Computed values

B2PN (space group #115) ((001) biaxial strain, ε = -0.8%) was studied in PBE+D3, where its cell volume per atom equals 8.6 Å^3/atom.
Within PET-MAD-S 1.6 (machine-learned potential), HfZrTiN3 (space group P3m1) (-2.4% biaxial strain in the (0001) plane) is found to have a cell volume per atom of 10.8 Å^3/atom.
Within r²SCAN, K2Sn2Se5 (space group #15) (pressurized to 4.5 GPa) is found to have a cell volume per atom of 26.6 Å^3/atom.
alpha-quartz silicon(IV) oxide ((0001) biaxial strain, ε = -1.5%) was studied in non-SCC DFTB (tight binding), where its cell volume per atom equals 11.9 Å^3/atom. When unstrained SiO2 (P3121) is measured, the volume is 12.58 Å³/atom (diffraction).
SbInNi2O6 (space group #146) ((0001) biaxial strain, ε = +3%) was studied in GGA-PBEsol, where its cell volume per atom equals 11.2 Å^3/atom.
zinc-blende Sn0.5Ge0.5 ((001) biaxial strain, ε = +1.5%) was studied in LDA, where its cell volume per atom equals 27.7 Å^3/atom.
Within PET-OMAD-S+D3(BJ) (machine-learned potential), Ga5YN6 (space group #156) is found to have a cell volume per atom of 12.1 Å^3/atom.
Within PBE+D3(BJ), zirconium chloride (space group #13) ((001) biaxial strain, ε = -3.6%) is found to have a cell volume per atom of 26.4 Å^3/atom. Experimentally, unstrained ZrCl4 (P2/c) has a volume of 27.82 Å³/atom (diffraction).
RuCuAl2 (space group #67) (+1.2% [100] uniaxial strain) was studied in r²SCAN, where its cell volume per atom equals 13.3 Å^3/atom.
ordered Hf0.5Zr0.25Ti0.25O2 (space group #115) was studied in GGA-PBE, where its cell volume per atom equals 11.1 Å^3/atom.
Within GGA-PBEsol, ferroelectric lithium metaniobate is found to have a cell volume per atom of 10.5 Å^3/atom. As measured, it has a volume of 10.63 Å³/atom (293 K, diffraction).
CsCl-type AuZn was studied in WC, where its cell volume per atom equals 15.4 Å^3/atom. Experiment gives it a volume of 16.23 Å³/atom (diffraction).
Ga4PAs3 (space group P3m1) was studied in GFN1-xTB (tight binding), where its cell volume per atom equals 23.6 Å^3/atom.
Within SCAN, α-elemental iron is found to have a cell volume per atom of 11.6 Å^3/atom. In experiments on Fe (Im-3m), the volume is 11.84 Å³/atom (diffraction).
TiWO5 (space group #107) (pressurized to 3 GPa) was studied in PET-MAD-S 1.6+D3(BJ) (machine-learned potential), where its cell volume per atom equals 16.7 Å^3/atom.
Within GGA-PBEsol, Zr4In2BO (space group #164) is found to have a cell volume per atom of 18.2 Å^3/atom.
Ag2PbSnS4 (space group #12) (+0.8% [100] uniaxial strain) was studied in PET-MAD-S 1.6 (machine-learned potential), where its cell volume per atom equals 21.3 Å^3/atom.
NaGaS2 (space group #187) was studied in PBE+D3(BJ) (remark: doubtful), where its cell volume per atom equals 23.9 Å^3/atom.
Within PET-OMAD-S (machine-learned potential), defect chalcopyrite mercury indium selenide is found to have a cell volume per atom of 28.2 Å^3/atom. Experiment gives it a volume of 28.00 Å³/atom (diffraction).
Within PET-OMAD-S (machine-learned potential), ordered W0.75Mo0.25O3 (space group #75) ((001) biaxial strain, ε = -1%) is found to have a cell volume per atom of 13.4 Å^3/atom.
FeNiI4 (space group #12) was studied in rev-vdW-DF2, where its cell volume per atom equals 29.8 Å^3/atom.
wurtzite BP (space group P63mc) (at 5 GPa) was studied in GFN1-xTB (tight binding), where its cell volume per atom equals 11.6 Å^3/atom. In the lab, BP (F-43m) at ambient pressure shows a volume of 11.77 Å³/atom (diffraction).
Within optB88-vdW, ScB3N4 (space group #44) is found to have a cell volume per atom of 10.5 Å^3/atom.
Within CHGNet 0.3.0 (machine-learned potential), Au2BiAsO8 (space group #5) is found to have a cell volume per atom of 16.9 Å^3/atom.
Within PET-OMAD-S (machine-learned potential), HfNb2N3 (space group #164) is found to have a cell volume per atom of 10.8 Å^3/atom.
Within GFN1-xTB (tight binding), Ga2AlAs3 (space group Cc) is found to have a cell volume per atom of 23.2 Å^3/atom.
Within GGA-PBEsol, simple cubic elemental tin (pressurized to 4 GPa) is found to have a cell volume per atom of 26.1 Å^3/atom. Experimentally, Sn (I41/amd) at ambient pressure has a volume of 27.06 Å³/atom (298 K, diffraction).
CdCoO2 (space group #115) (-0.5% [110] uniaxial strain) was studied in MACE-MPA-0 (machine-learned potential), where its cell volume per atom equals 14.4 Å^3/atom.
Within MACE-MPA-0 (machine-learned potential), BeHg2S2Se (space group P3m1) is found to have a cell volume per atom of 23.3 Å^3/atom.
Within LDA, epsilon-cobalt monosilicide is found to have a cell volume per atom of 10.3 Å^3/atom.
GeSiN2O (space group #4) was studied in GGA-PBE, where its cell volume per atom equals 13.2 Å^3/atom.
Within GGA-PBEsol, TaVO5 (space group #11) is found to have a cell volume per atom of 12.8 Å^3/atom. When TaVO5 (Pnma) is measured, the volume is 16.19 Å³/atom (diffraction).